## trimolybdenum phosphide in I-42m, +0.8% strain applied along the [100] axis
MACE-MPA-0 (machine-learned potential) results
E_strain: 0.400 meV/atom
uniaxial stress σ (positive in tension): 1.113 GPa

## anatase (titanium(IV) oxide), (110) biaxial strain, ε_∥ = -3%, ε_⊥ = 0
LDA (VWN) results
electron band mass: 0.51 m_0
measured: unstrained TiO2 (anatase, I41/amd): electron mass = 1 m_e (approximate)

## GeSiO4 in P3, P3 atomic arrangement with 62% mixed pairs
rigid-ion Morse (force field) results
energy relative to the ordered P321 structure: -4.097 meV/atom

## InScN2 in P4/mmm, -1% strain applied along the [001] axis
PET-MAD-S 1.6 (machine-learned potential) results
lowest q = 0 optical phonon frequency ν_opt (minus sign if imaginary): 169.4 cm⁻¹

## In2TeSe in R3m
PET-MAD-S 1.6+D3(BJ) (machine-learned potential) results
bulk modulus B_0: 27 GPa

## rock-salt LaN in Fm-3m
WC results
volume per atom: 18.1 A^3/atom
measured: volume = 18.50 Å³/atom (diffraction)

## Al2Ga3As2Sb3 in Cm
r²SCAN+rVV10 results
remark: doubtful: it includes the strain energy of another functional's geometry
formation energy: -0.31 eV/atom

## Ta10Ge3Si3 in Fmm2, under uniaxial strain of +3% in the [001] direction, other dimensions fixed
DFT (PBE) results
average nearest-neighbor distance: 2.658 Å
minimum distance from Ta to its nearest neighbors: 2.581 Å
longest Ta–neighbour distance in the first coordination sphere: 3.553 Å

## Ta3CaBa2O9 in P4/mmm
MACE-MPA-0 (machine-learned potential) results
remark: without LO-TO splitting
maximum zone-center phonon frequency (no LO-TO splitting): 639 cm⁻¹

## Co2NiCu2 in P3m1, +0.75% uniaxial strain along [0001]
DFT (PBEsol) results
remark: doubtful
electronic density of states near the Fermi level (within about 0.2 eV): 0.845 states/eV per atom
spin polarization near the Fermi level: -60.72 %
E_strain: 0.602 meV/atom

## OsK2H5Br in I4mm
DFT (PBE) results
remark: not the ground state
max. atomic spin moment m_s: 1.077 μ_B

## NbSiC2 in P3m1, P3m1 order with 12% unlike pairs
DFT (PBEsol) results
theoretical density: 4.986 g cm⁻³
average nearest-neighbor distance: 1.963 Å
a-axis length: 3.204 Å
lattice parameter c: 21.73 Å

## Ga8Ni2IrTb3 in Immm
DFT (PBE) results
remark: 4f levels left out
calculated k-mesh bandgap (can be wider than the actual bandgap, values under 0.1 eV given as 0): 0.00 eV

## SiGe in Pmma
PBEsol0 results
calculated lowest direct band-gap energy E_dir: 1.751 eV

## BiCuS2 in R-3m
DFT-LDA results
volume per atom: 18.8 A^3/atom
measured: BiCuS2 (Pnma): volume = 21.85 Å³/atom (diffraction)

## Ga2Sc2YN5 in Imm2, in the unit cell of YSc2In2N5
DFT (PBEsol) results
hole effective mass (harmonic mean over directions): 0.484 m_0